First-principles data

compound & space group & system & functional & remark & result & experimental value \\
\hline
vacancy-ordered double perovskite Rb2SnBr6 & Fm-3m & - & GLLB-SC & doubtful & mh* (harmonic average over directions) 1.515 mₑ & - \\
ordered Sc₂Se₀.₅Te₂.₅ & Cm & - & rev-vdW-DF2 & doubtful & mh* (harmonic average over directions) 0.450 mₑ & - \\
CoPd₂Ni₃ & Amm2 & (001) in-plane biaxial strain of -3.6% & LDA & - & net magnetic moment μ 0.7 μB/atom & - \\
ordered Ge₀.₅Si₀.₅O₂ & Cmmm & [001] axis strained uniaxially by +2% & rigid-ion Morse (force field) & - & V/N 9 Å³ per atom & - \\
InBP2 & R3m & -3% biaxial strain in the (10-10) plane & LDA & - & DOS near EF (about ±0.2 eV) 0.093 states/eV per atom & - \\
Cd3Zn3S5Se & P3m1 & - & Stillinger-Weber (force field) & - & bulk elastic modulus 76 GPa & - \\
chalcopyrite ZnGeAs2 & I-42d & - & HSE06 & - & calculated direct gap Eg,dir 0.839 eV & band gap 1.15 eV \\
Ge₂BiSbS₅ & Cm & [001] axis strained uniaxially by -1.5% & PET-OMat-S (machine-learned potential) & - & strain energy 0.540 meV atom⁻¹; uniaxial tensile stress (negative in compression) 0.514 GPa & - \\
GaB₃Sb₄ & Amm2 & - & rev-vdW-DF2 & - & enthalpy of formation 0.4 eV/atom & - \\
LiMg₂Pt & Fm3̄m & (111) in-plane biaxial strain of +2% & PBE & without LO-TO splitting & highest phonon wavenumber at q = 0 (without LO–TO splitting) 365 1/cm & - \\
Li₂MnCoP₂ & P4̄m2 & +1% (001) biaxial strain, out-of-plane dimension fixed & PBE+rVV10L & - & DOS near EF (about ±0.2 eV) 0.539 states/eV per atom; strain energy 1.721 meV atom⁻¹; average in-plane stress (tensile positive) 2.087 GPa & - \\
WTiO4 & Cmmm & - & PBEsol & without LO-TO splitting & highest phonon wavenumber at q = 0 (without LO–TO splitting) 691 1/cm & - \\
BaSr₂Ti₃O₉ & Cmmm & - & r²SCAN & - & lattice constant a 5.579 angstrom; lattice constant b 16.72 angstrom; unit-cell edge length c 3.940 angstrom; density 5.424 g/cm³; average distance from each atom to its closest neighbor 2.124 angstrom & - \\
rocksalt ScN & - & (001) in-plane biaxial strain of +1.2% & PW91 & - & strain energy 4.179 meV atom⁻¹; average in-plane stress (tensile positive) 4.830 GPa & - \\
LiFe₂ZnAs₂ & P4mm & - & MACE-MPA-0 (machine-learned potential) & - & enthalpy of formation -0.3 eV/atom & - \\
Pb₃C₂Ge & P3m1 & - & PBEsol & - & DOS near EF (about ±0.2 eV) 0.222 states/eV per atom & - \\